Benchmark for K2Mn3V2O8(CO3) (P63/m)

Curie-Weiss temperature. Calculations give -168 K with r2SCAN+U. Experiment gives -114 K (Curie-Weiss fit 200-300 K with temperature-independent term, B = 1 T, magnetic susceptibility).

Volume. Calculations give 13.71 Å³/atom with r2SCAN+U. Experiment gives 13.81 Å³/atom (293 K, diffraction).